Computed values

r2SCANh gives RuGa3 (P42/mnm, no. 136) a computed minimum vertical gap between the valence and conduction bands of 1.34 eV, a computed band gap with SOC of 0.97 eV, a volumetric mass density of 7.40 g/cm3 and a decomposition energy ΔE_d (compound minus competing phases) of -83 meV/atom.
r2SCAN+rVV10 gives half-Heusler HfCoBi (F-43m, no. 216) a computed minimum vertical gap between the valence and conduction bands of 1.76 eV.
HSE06 predicts that Zn2GeTe4 (I-4, no. 82) has a computed minimum vertical gap between the valence and conduction bands of 1.18 eV and a computed band gap with SOC of 0.68 eV.
r2SCAN predicts that orthorhombic MgSiO3 perovskite has a computed minimum vertical gap between the valence and conduction bands of 6.98 eV. Experiment gives MgSiO3 (enstatite, Pbca) a band gap of 8.8 eV (300 K, normal-incidence specular reflectance).
HSE06 gives BiScO4 (Cmmm, no. 65) a computed minimum vertical gap between the valence and conduction bands of 1.77 eV.
HSE06 predicts that YTaN3 (P21/c, no. 14) has a computed minimum vertical gap between the valence and conduction bands of 2.20 eV and a computed band gap with SOC of 2.21 eV.
r2SCAN predicts that PbZrO4 (I41/a, no. 88) has a computed minimum vertical gap between the valence and conduction bands of 2.05 eV.
HSE06 predicts that příbramite (CuSbSe2) (Pnma, no. 62) has a computed minimum vertical gap between the valence and conduction bands of 1.28 eV and a computed band gap with SOC of 1.17 eV. When it is measured, the band gap is 1.09 eV.
HSE06 gives CdMnAl4Se8 (P-4, no. 81) a computed minimum vertical gap between the valence and conduction bands of 3.19 eV.
HSE06 predicts that beta-GeSe2 has a computed minimum vertical gap between the valence and conduction bands of 2.44 eV and a computed band gap with SOC of 2.37 eV. Experimentally, it has a band gap of 2.74 eV (at an unstated temperature) and a band gap of 2.5 eV (crystalline).
HSE06 predicts that SrDyCuSe3 (Pnma, no. 62) (remark: 4f levels left out) has a computed minimum vertical gap between the valence and conduction bands of 1.89 eV. When it is measured, the smallest direct gap is 2.14 eV (powder, optical absorption).
r2SCAN+rVV10 gives ThGeTe4 (Cmc21, no. 36) a computed minimum vertical gap between the valence and conduction bands of 0.92 eV.